Simulation summary

GaScP2O8 in P-4, tetragonal (+2% biaxial strain in the (001) plane, other dimensions held) was studied in DFT-PBEsol, where its strain energy equals 1.321 meV atom⁻¹ and its average in-plane normal stress (+ tensile, − compressive) equals 0.633 GPa.
Within DFT-PBEsol, HgCs2Se in Pm-3m, cubic (remark: doubtful: the gap is so narrow that the bands may be inverted) is found to have a conduction-band effective mass of 0.43 m0.
In the lab, Si3N4 (P31c) shows a volume of 10.49 Å³/atom (diffraction). alpha-Si3N4 was studied in PET-OMat-S+D3(BJ) (machine-learned potential), where its average volume per atom equals 10.5 Å³/atom.
Within DFT-PBE, Nb3Sc in P2/m, monoclinic (remark: doubtful) is found to have a mean carrier speed at the Fermi energy of 3.106 10⁵ m/s.
Experiment gives unstrained SiO2 (C2/c) a volume of 17.22 Å³/atom (diffraction). SiO2 in C2/c, monoclinic (-1.6% uniaxial strain along [001]) was studied in PET-MAD-S 1.6 (machine-learned potential), where its average volume per atom equals 14.2 Å³/atom.
As measured, unstrained GaP (F-43m) has a highest zone-centre phonon of 366 cm⁻¹ (300 K, infrared reflectivity). wurtzite GaP in P63mc, hexagonal (+4.5% biaxial strain in the (11-20) plane, other dimensions held) was studied in GFN1-xTB (tight binding) (remark: without LO-TO splitting), where its highest optical phonon frequency at Γ equals 275 cm^-1.
Within PET-MAD-S 1.6 (machine-learned potential), WRu3O8 in Pmmm (-0.5% biaxial strain in the (001) plane) is found to have a strain energy of 1.017 meV atom⁻¹ and an average in-plane normal stress (+ tensile, − compressive) of -3.090 GPa.
Within DFT (LDA), Ca2RuNbO6 in I4/m (on the lattice of Sr2RuNbO6) is found to have a magnetization M of 0.10 Bohr magnetons per atom.
eta carbide (Fe2C) was studied in BLYP, where its DOS within ~0.2 eV of EF equals 0.823 states/eV per atom, its spin polarisation in the vicinity of the Fermi level equals -52.65 % and its highest spin magnetic moment among all atomic sites equals 1.554 μ_B.
TiN (-4.5% biaxial strain in the (001) plane) was studied in DFT-r2SCAN, where its DOS within ~0.2 eV of EF equals 0.373 states/eV per atom, its mean carrier speed at the Fermi energy equals 7.718 10⁵ m/s, its strain energy equals 101.9 meV atom⁻¹ and its average in-plane normal stress (+ tensile, − compressive) equals -41.70 GPa.
Within DFT-PBEsol, Sr3O2Se in I4/mmm, tetragonal (on the lattice of Ba3O2Se) is found to have a mean nearest-neighbour distance of 2.584 Å and a mean radius of the first coordination shell around the strontium site of 2.904 Å.
A nanosheet of ordered Sn0.5Ge0.5S2 (on the lattice of SnGeSe4) was studied in HSE06+D3(BJ), where its valence band maximum below the vacuum level equals 7.49 eV.
Within DFT-PBE, CrNbS2O10 in P4 (remark: doubtful) is found to have a DOS within ~0.4 eV of EF of 0.267 states/eV per atom and a spin polarisation in the vicinity of the Fermi level of 47.08 %.
Pt2BeGa in Fm-3m was studied in DFT-PBEsol (remark: without LO-TO splitting), where its highest optical phonon frequency at Γ equals 283 cm^-1.
Ga2B3N3As2 in Cm, monoclinic was studied in DFT-PBE, where its formation enthalpy equals -0.11 eV per atom.
Within PET-MAD-S 1.6 (machine-learned potential), Cd4SSe2Te in Cm (remark: without LO-TO splitting) is found to have a highest optical phonon frequency at Γ of 258 cm^-1.
Within bond-order (force field), cadmoselite (CdSe) (+0.8% biaxial strain in the (11-20) plane) (remark: without LO-TO splitting) is found to have a highest optical phonon frequency at Γ of 226 cm^-1.
Within DFT-PBE, ordered InGa0.5Al0.5O3 in P-6m2, hexagonal (+1% biaxial strain in the (0001) plane, other dimensions held) is found to have a min. optical phonon freq. at Γ (imag. as negative) of 84.24 cm^-1 and an average electronic part of the relative permittivity of 4.375.
Within DFT-PBEsol, a nanosheet of Zn2PBr (+1.5% uniaxial strain along a shortest lattice vector, other dimensions held) is found to have a mean nearest-neighbour distance of 2.355 Å, a height difference Δz between the highest and lowest atoms of 3.606 Å, a d_min(P–first shell) of 2.250 Å and a maximum first-shell bond length around phosphorus of 2.305 Å.
ordered AlP0.75As0.25 in Amm2, orthorhombic (-1.2% biaxial strain in the (001) plane) was studied in PW91, where its strain energy equals 2.441 meV atom⁻¹ and its average in-plane normal stress (+ tensile, − compressive) equals -1.534 GPa.
As measured, AlCo (Pm-3m) has a = 2.857 Å (CsCl type) and a density of 6.14 g/cm³ (B2, from lattice parameters). Within DFT-PBE, beta-AlCo is found to have a lattice constant a of 2.851 Å, a calculated density of 6.156 g/cc, a mean nearest-neighbour distance of 2.469 Å, a d_min(Co–first shell) of 2.469 Å and a maximum first-shell bond length around cobalt of 2.469 Å.
Within PET-MAD-S 1.6 (machine-learned potential), SnCsClI2 in Pmmm, orthorhombic (-1% uniaxial strain along [010]) is found to have an average volume per atom of 42.0 Å³/atom.
Au7In3Sn2Bi3 in P3m1 was studied in DFT-r2SCAN, where its DOS within ~0.4 eV of EF equals 0.404 states/eV per atom.
Within DFT-PBE, ordered Sn0.5Ge2.5N4 in R-3m, rhombohedral (-1% uniaxial strain along [1-100]) is found to have an average volume per atom of 10.8 Å³/atom.
Experimentally, Ta (Im-3m) has a volume of 18.01 Å³/atom (diffraction). α-Ta was studied in revPBE, where its average volume per atom equals 18.5 Å³/atom.
HfPtS4 in P2/m (-1.2% biaxial strain in the (100) plane) was studied in optB88-vdW, where its theoretical minimum direct energy gap equals 0.922 eV.
Y2TaNbO8 in C2 was studied in LAK, where its conduction-band effective mass equals 2.98 m0.
Measurements on TaLuO4 (P2/c) at ambient pressure find a volume of 11.92 Å³/atom (diffraction). M-type TaLuO4 (at 5 GPa) was studied in SevenNet-l3i5 (machine-learned potential), where its average volume per atom equals 11.6 Å³/atom.
Within DFT-PBE, ZnAl2O4 spinel in Fd-3m (-1.6% biaxial strain in the (001) plane) (remark: doubtful: the differences between the cells may be largely numerical noise or rounding) is found to have a harmonic average of the effective mass of holes over crystal directions of 0.899 m0.
MnNaH3 in Pm-3m, cubic (-1.5% biaxial strain in the (111) plane) was studied in DFT-HSE06 (remark: not the ground state), where its magnetization M equals 0.00 Bohr magnetons per atom.
Within DFT-PBE, ZnTl2SiS4 in C2/m, monoclinic (on the lattice of Tl2ZnTiS4) is found to have a mean nearest-neighbour distance of 2.534 Å and an average nearest-neighbor distance at the 6-coordinate Si site of 2.388 Å.
ordered Sn0.4Ge0.6S0.4Te0.6 in Cm, monoclinic was studied in PBE0@PBE, where its theoretical minimum direct energy gap equals 1.404 eV.